{"formula": "rozenite (FeSO4·4H2O)", "xc": "r²SCAN+U+rVV10", "formation enthalpy [eV per atom]": -1.28, "measured": "formation enthalpy -508.9 kcal/mol for FeSO4(H2O)4 (298.15 K)"}
{"formula": "MgAl2Te4", "sg": "I-4", "xc": "DFT-HSE06", "calculated direct gap Eg^dir [eV]": 3.03}
{"formula": "hexagonal Li2O2", "sg": "P63/mmc", "case": "(10-10) surface", "xc": "r²SCAN+rVV10", "surface energy [J/m2]": 0.85}
{"formula": "Ruddlesden-Popper Zr2Ba3S7", "sg": "I4/mmm, No. 139", "xc": "diffusion Monte Carlo on cohesion (with LDA's fixed nodes, against r²SCAN)", "DMC correction to E_coh [eV per atom]": -0.04}
{"formula": "perovskite manganese titanate", "xc": "DFT-r2SCAN", "shear modulus of elasticity [GPa]": 102, "E-modulus [GPa]": 262}
{"formula": "AlAcO3", "sg": "Pm-3m, No. 221", "xc": "HSEsol", "formation enthalpy [eV per atom]": -3.54}
{"formula": "Hg3BeTe4", "sg": "P-43m", "case": "(100) surface", "xc": "r²SCAN+rVV10", "IP [eV]": 5.23}
{"formula": "β-Zn2V2O7", "sg": "C2/m", "case": "(010) surface", "xc": "DFT-r2SCAN", "surface energy [J/m2]": 0.66}
{"formula": "HfTaNb14", "sg": "Cmmm", "case": "(112) surface", "xc": "DFT-r2SCAN", "surface energy [J/m2]": 2.39}
{"formula": "antimony pentoxide", "sg": "C2/c, No. 15", "xc": "diffusion Monte Carlo on cohesion (with LDA's fixed nodes, against r²SCAN)", "DMC correction to E_coh [eV per atom]": 0.06}
{"formula": "cubic CaTiO3", "sg": "Pm-3m", "xc": "DFT-r2SCAN", "total magnetic moment per atom [μ_B/atom]": 0.00}
{"formula": "SiSeS", "sg": "P2_1/c, No. 14", "xc": "diffusion Monte Carlo on cohesion (with LDA's fixed nodes)", "E_coh (DMC) [eV per atom]": 4.03}
{"formula": "zinc-blende Ge0.5Si0.5", "sg": "F-43m, No. 216", "xc": "AFQMC on the volume (with the RPA's size correction)", "B_AFQMC [GPa]": 90.2, "volume from auxiliary-field quantum Monte Carlo [Å3/atom]": 21.13, "ΔV/V (AFQMC − DFT) [%]": -0.8}
{"formula": "Sr2SiS4", "sg": "P21/m", "xc": "diffusion Monte Carlo on cohesion (with LDA's fixed nodes, against r²SCAN)", "DMC correction to E_coh [eV per atom]": -0.04}
{"formula": "A-type Y2O3", "sg": "P-3m1", "case": "(01-11) surface", "xc": "DFT-r2SCAN", "surface energy [J/m2]": 1.04, "measured": "Y2O3 (cubic, Ia-3): mean surface energy 1.66 J/m² (surface enthalpy)"}
{"formula": "wurtzite aluminum nitride", "xc": "DFT-r2SCAN", "atomic volume [Å3/atom]": 10.4, "measured": "volume 10.43 Å³/atom (diffraction)"}
{"formula": "SrAu2SnS4", "sg": "I222", "xc": "the RPA on formation and cohesion (on r²SCAN's orbitals)", "remark": "from white Sn", "formation energy from exact exchange plus RPA correlation (EXX+RPA) [eV per atom]": -0.79}
{"formula": "TiCoPt", "sg": "Pmmn", "xc": "DFT-r2SCAN", "total magnetic moment per atom [μ_B/atom]": 0.00}
{"formula": "TiK2S3", "sg": "C2/c, No. 15", "xc": "DFT-r2SCAN", "atomic volume [Å3/atom]": 26.6}
{"formula": "wurtzite-derived Mg2SbN3", "sg": "Cmc21", "xc": "DFT-HSE06", "calculated direct gap Eg^dir [eV]": 2.70, "calculated band gap including spin-orbit coupling [eV]": 2.70}
{"formula": "L12 Pt3Fe", "sg": "Pm-3m, No. 221", "xc": "r²SCAN+DMFT at 600 K with a fixed double counting, paramagnetic", "energy gap from paramagnetic DMFT [eV]": 0.0, "largest single-axis instantaneous local moment from dynamical mean-field theory [μ_B]": 3.02, "largest long-lived local moment along one axis in paramagnetic DMFT [μ_B]": 2.86}
{"formula": "AlZnCu4", "sg": "C2/m, No. 12", "xc": "DFT-r2SCAN", "formation enthalpy [eV per atom]": -0.14}
{"formula": "ordered SnTe0.75Se0.25", "sg": "P2/c, No. 13", "xc": "r²SCAN+rVV10", "theoretical density [g/cm³]": 6.39, "formation energy with respect to competing phases [meV/atom]": 22, "cohesive energy of the solid [eV per atom]": 3.32, "electronic DOS g(EF) [per eV per atom]": 0.00}
{"formula": "YPtSb", "sg": "F-43m", "case": "(100) surface", "xc": "DFT-r2SCAN", "remark": "may be polar", "surface energy [J/m2]": 1.27}
{"formula": "Ca5P8", "sg": "C2/m, No. 12", "xc": "diffusion Monte Carlo on cohesion (with LDA's fixed nodes, against r²SCAN+rVV10)", "DMC correction to E_coh [eV per atom]": -0.35}
{"formula": "Ga2Cu2TeS3", "sg": "C2, No. 5", "xc": "r²SCAN+rVV10", "atomic volume [Å3/atom]": 20.3}
{"formula": "Ni4LuAs2", "sg": "P4_2/mnm, No. 136", "xc": "DFT-r2SCAN", "bulk modulus B [GPa]": 166}
{"formula": "YTi2O5", "sg": "Pmn21", "xc": "r²SCAN+DMFT at 600 K, paramagnetic", "largest single-axis instantaneous local moment from dynamical mean-field theory [μ_B]": 1.38, "largest long-lived local moment along one axis in paramagnetic DMFT [μ_B]": 0.97, "Eg (DMFT, paramagnetic) [eV]": 1.6}
{"formula": "Mo2SrBaO6", "sg": "Fm-3m, No. 225", "case": "u: 4.1, j: 0.1, double counting: following, bands: pbesol, kelvin: 600", "xc": "PBEsol+DMFT at 600 K with U = 4.1 eV and J = 0.1 eV", "share of the density of states projected onto magnetic ions at the poorer gap edge in dynamical mean-field theory (0 if there is no gap or a wide band sets it) [%]": 0.00}
{"formula": "RuCoSr2O6", "sg": "C2/m, No. 12", "xc": "r²SCAN+U", "total magnetic moment per atom [μ_B/atom]": 0.00}
{"formula": "CaLuMn4Si4", "sg": "P4/mmm", "xc": "DFT-r2SCAN", "site magnetic moment (max.) [μ_B]": 3.27, "magnetization [T]": 0.00, "magnitude of the spin polarisation P at the Fermi energy [%]": 0.00, "E(lowest non-FM order) − E(FM) [meV per magnetic atom]": -76}
{"formula": "InKO2 (10-14)", "sg": "R-3m, No. 166", "xc": "r²SCAN+rVV10", "IP [eV]": 4.56}